[MACE-MPA-0 (machine-learned potential)] monoclinic TiW2TaC4 (space group C2/m): minimum optical phonon frequency ω_min at the Γ point (imaginary modes negative) = 47.31 1/cm
[OFR2] orthorhombic Ti2WRu3Si3 (space group Amm2): average DOS within approximately ±0.2 eV of the Fermi level = 0.688 states/eV per atom
[r2SCAN+D3(BJ)] triclinic C10H12N2O4 (space group P-1) (remark: doubtful): lattice parameter c = 8.026 angstrom [lab value: a = 4.954, b = 6.419, c = 8.418 Å (single crystal, 294 K, single-crystal X-ray diffraction, on the paper's own axes)]
[MN15-L] monoclinic Na2Se5 (space group C2/m), +2.25% shear strain between [001] and [010]: theoretical energy gap = 1.06 eV
[r2SCAN] hexagonal HfTiAs (space group P-62m): mass per unit volume = 9.686 g/cm³, average nearest-neighbor distance = 2.652 angstrom, unit-cell edge length a = 6.952 angstrom, lattice parameter c = 3.702 angstrom, average distance from the As site to its 9 nearest neighbors = 2.716 angstrom
[r2SCAN] trigonal VWMoSe6 (space group P3m1) (remark: doubtful: it includes the strain energy of another functional's geometry): ΔEf = -0.73 eV atom⁻¹
[PBEsol] monoclinic InGeP (space group Cm): ΔEf = 0.10 eV atom⁻¹
[HSE06] KNa2Au3AsP (space group P1): theoretical energy gap = 0.59 eV
[PET-OMat-S (machine-learned potential)] orthorhombic PbSiGe2 (space group Pmm2), -1.5% biaxial strain in the (001) plane: energy relative to the unstrained structure = 2.823 meV per atom, average in-plane normal stress (+ tensile, − compressive) = -1.138 GPa
[LDA] hexagonal Mn2Rh3Ge (space group P6_3/mmc), on the lattice of Mn2Co3Ge: average DOS within approximately ±0.4 eV of the Fermi level = 1.061 states/eV per atom, spin polarization P close to the Fermi level = 2.03 %, maximum local spin moment = 3.183 Bohr magnetons
[vdW-DF3-opt1] tetragonal Sc4Au3Cu (space group P4/mmm): ΔEf = -0.71 eV atom⁻¹
[r2SCAN] tetragonal Tl2AsBi (space group I-42d), +2.4% biaxial strain in the (110) plane: average volume per atom = 36.6 Å³/atom
[HSE06] FePS4 (space group C2/m), on the lattice of FePSe4: magnetization M = 0.17 μ_B/atom
[WC] rhombohedral Pb4CdSe5 (space group R-3m) (remark: doubtful: it includes the strain energy of another functional's geometry): ΔEf = -0.58 eV atom⁻¹
[optB88-vdW] cubic CuIr7 (space group Fm-3m), -3% biaxial strain in the (001) plane, other dimensions held (remark: doubtful: the average over energy may be far from the value at the Fermi level itself, and can even change the other way): average DOS within approximately ±0.2 eV of the Fermi level = 1.212 states/eV per atom
[PBEsol] hexagonal SrNiO3 (space group P63/mmc): CBM effective mass = 1.22 m_0
[HSE06] rhombohedral BeZnSeTe (space group R3m): theoretical energy gap = 2.44 eV
[PBEsol] Mg4Sn3GeAs8 (space group P1), +2% uniaxial strain along [001]: CBM effective mass = 0.06 m_0
[LDA] monoclinic SrMg5Ge2O (space group Cm): average DOS within approximately ±0.2 eV of the Fermi level = 0.261 states/eV per atom
[SOGGA] Pd12AuSn3 (space group P4/mmm), +2% uniaxial strain along [001]: average DOS within approximately ±0.4 eV of the Fermi level = 0.736 states/eV per atom, energy relative to the unstrained structure = 1.847 meV per atom, σ_uniaxial (tensile > 0) = 2.131 GPa
[r2SCAN] CuAgGeS3 (space group Cm), -2.25% biaxial strain in the (001) plane: energy relative to the unstrained structure = 5.567 meV per atom, average in-plane normal stress (+ tensile, − compressive) = -1.898 GPa
[SOGGA] C15 PuRu2: ΔEf = -0.16 eV atom⁻¹
[HISS] orthorhombic YInPt2O7 (space group Imma): theoretical energy gap = 4.61 eV
[r2SCAN] tetragonal HfHgGa2 (space group P4/mmm): bulk elastic modulus = 110 GPa
[LAK] Cu2ZnO4 (space group Fd-3m): maximum local spin moment = 0.983 Bohr magnetons
[HSE06] monoclinic SnSi4O9 (space group C2), at 4.5 GPa: longest center-to-vertex distance in the O coordination polyhedron = 1.833 angstrom, (V − V0)/V0 = -3.293 %
[r2SCAN+D3(BJ)-ATM] alpha-Mg2V2O7 (space group P2_1/c), -3% uniaxial strain along [010], other dimensions held: theoretical minimum vertical band gap = 3.612 eV
[revTPSS] hexagonal Hf5Al (space group P-62m): average volume per atom = 20.6 Å³/atom
[HSEsol] cubic Cs2RbCoO6 (space group Fm-3m): magnetization M = 0.60 μ_B/atom
[rev-vdW-DF2] tetragonal ordered GeTe0.5Se0.5 (space group P4/mmm), +0.5% uniaxial strain along [110]: average volume per atom = 24.9 Å³/atom
[PET-MAD-S 1.6 (machine-learned potential)] trigonal Cd2SnSSe2 (space group P-3m1): VRH shear modulus G = 27.32 GPa, VRH Young's modulus = 71.68 GPa, c11 = 97.41 GPa, c12 = 46.13 GPa, c13 = 46.44 GPa, c33 = 98.51 GPa
[r2SCAN+rVV10] monoclinic C2N2O6S2 (space group C2/c), at 3 GPa: CBM effective mass = 2.97 m_0